Calculated properties

## VZnGa2 [No. 119], uniaxial strain ε = +2.4% along [001]
HSE06 results
DOS within ~0.2 eV of EF: 0.289 states/eV per atom
mean Fermi velocity ⟨vF⟩: 6.879 10⁵ m/s

## SrPdGa [No. 189]
MS0 results
mean atomic volume: 22.1 Å³/atom

## AlGa3Sn4Se4 [Pm]
BEEF-vdW results
DOS within ~0.4 eV of EF: 0.228 states/eV per atom

## CrZrTaC3 [No. 44]
mBEEF results
remark: doubtful: it includes the strain energy of another functional's geometry
ΔHf: -0.43 eV atom⁻¹

## C26H28N4O2 [No. 14]
HSE06+D3(BJ) results
remark: doubtful: the cell isn't fully relaxed
mean atomic volume: 9.1 Å³/atom
experimental value: volume = 9.32 Å³/atom (243 K, diffraction)

## Ag2LaSbTe3S [Pm], on the lattice of Na2LaSbTe3S
AM05 results
theoretical energy band gap: 0.54 eV

## ordered Hg0.6Zn0.4Te [No. 8]
AM05 results
remark: doubtful: the gap is so narrow that the bands may be inverted
effective mass of electrons: 0.03 mₑ

## Ti3Mo3C4 [P3m1]
HSE06 results
DOS within ~0.2 eV of EF: 0.484 states/eV per atom